{"formula": "BaAg2SiSe2Te2", "sg": "Fmm2", "case": "(110) surface, 14.5 Å film", "xc": "hybrid DFT (HSE06)", "theoretical smallest direct gap [eV]": 1.932}
{"formula": "zinc metatitanate (ZnTiO3)", "sg": "No. 36", "case": "(010)-oriented surface, 6.8 Å thin film", "xc": "HISS", "theoretical smallest direct gap [eV]": 4.704, "lab value": "bulk ZnTiO3 (R-3): band gap 3.06 eV"}
{"formula": "In2AlBSb4(010) surface", "sg": "No. 8", "case": "8.6 Å thin film", "xc": "hybrid DFT (HSE06)", "theoretical smallest direct gap [eV]": 1.140}
{"formula": "BiSbSe2Te", "sg": "P21/m", "xc": "rVV10", "theoretical smallest direct gap [eV]": 0.283, "lab value": "BiSbSe2Te (tetradymite solid solution, R-3m): band gap 0.3 eV (77 K, scanning tunneling spectroscopy)"}
{"formula": "Bi2Sb4SeTe8", "sg": "C2/m", "case": "sheet, 1 layer", "xc": "rVV10", "theoretical smallest direct gap [eV]": 0.959}
{"formula": "Cs2BaCd2Se4(010) surface", "sg": "No. 12", "case": "6.7 Å thin film", "xc": "DFT (r2SCAN)", "theoretical smallest direct gap [eV]": 0.900}
{"formula": "TiP2O6F2", "sg": "P-3m1", "case": "sheet, 3 layers", "xc": "HISS", "theoretical smallest direct gap [eV]": 4.979, "hole mass (harmonic mean over directions) [m_e]": 1.180}
{"formula": "CdHg2S3(100) surface", "sg": "No. 44", "case": "12.4 Å thin film", "xc": "DFT (r2SCAN)", "theoretical smallest direct gap [eV]": 1.036}
{"formula": "NaAgN2O4(100) surface", "sg": "No. 43", "case": "9.6 Å thin film", "xc": "hybrid DFT (HSE06)", "theoretical smallest direct gap [eV]": 3.775}
{"formula": "In4GaP3As2(100) surface", "sg": "No. 44", "case": "6.2 Å thin film", "xc": "HSEsol", "theoretical smallest direct gap [eV]": 1.306}
{"formula": "RbAgO2", "sg": "No. 63", "xc": "hybrid DFT (HSE06)", "theoretical smallest direct gap [eV]": 3.257}
{"formula": "KLiZnTe2(100) surface", "sg": "No. 12", "case": "6.0 Å thin film", "xc": "hybrid DFT (HSE06)", "theoretical smallest direct gap [eV]": 2.296}
{"formula": "In3PAs2(100) surface", "sg": "No. 119", "case": "4.3 Å thin film", "xc": "hybrid DFT (HSE06)", "theoretical smallest direct gap [eV]": 2.249, "lab value": "bulk In3PAs2 (alloy, F-43m): band gap 0.7 eV (0 K, transmission edge and photoluminescence)"}
{"formula": "InGaPSb(100) surface", "sg": "No. 25", "case": "18.9 Å thin film", "xc": "hybrid DFT (HSE06)", "theoretical smallest direct gap [eV]": 0.998}
{"formula": "zinc silicate (Zn2SiO4)", "sg": "No. 121", "xc": "hybrid DFT (HSE06)", "theoretical smallest direct gap [eV]": 5.120, "lab value": "Zn2SiO4 (willemite, R-3): band gap 5.4 eV"}
{"formula": "ordered MgS0.5Se0.5(100) surface", "sg": "No. 59", "case": "5.6 Å thin film", "xc": "DFT (LDA)", "remark": "doubtful: the gap is so narrow that the bands may be crossed or inverted", "theoretical smallest direct gap [eV]": 0.211}
{"formula": "ordered Ga0.75Al0.25N(010) surface", "sg": "No. 8", "case": "4.7 Å thin film", "xc": "PBE0@PBE", "theoretical smallest direct gap [eV]": 3.389, "lab value": "Ga0.75Al0.25N (alloy, P63mc): band gap 3.95 eV (film, 106 nm, 300 K, spectroscopic ellipsometry)"}
{"formula": "Sr4SbBr5", "sg": "No. 12", "xc": "hybrid DFT (HSE06)", "theoretical smallest direct gap [eV]": 2.247}
{"formula": "double perovskite Sr2YSbO6(010) surface", "case": "5.9 Å thin film", "xc": "HISS+SOC", "theoretical smallest direct gap [eV]": 4.588}
{"formula": "TlHCl2", "sg": "No. 11", "case": "2D slab, 2-layer stack", "xc": "hybrid DFT (HSE06)", "theoretical smallest direct gap [eV]": 4.282}
{"formula": "Mg2Zn3Se2Te3(11-20) surface", "sg": "No. 160", "case": "4.3 Å thin film", "xc": "DFT (PBEsol)", "theoretical smallest direct gap [eV]": 2.172}
{"formula": "Ba3IrC3N3", "sg": "No. 176", "xc": "N12-SX", "theoretical smallest direct gap [eV]": 1.768}
{"formula": "Li3YAs2", "case": "(10-10) thin film, slab thickness of about 11 Å, indexed in the ordered cell, Li atoms nearest the surface replaced with Na", "xc": "hybrid DFT (HSE06)", "theoretical smallest direct gap [eV]": 0.630}
{"formula": "KCO2H(100) surface", "sg": "No. 63", "case": "11.7 Å thin film", "xc": "DFT (LDA)", "theoretical smallest direct gap [eV]": 3.664}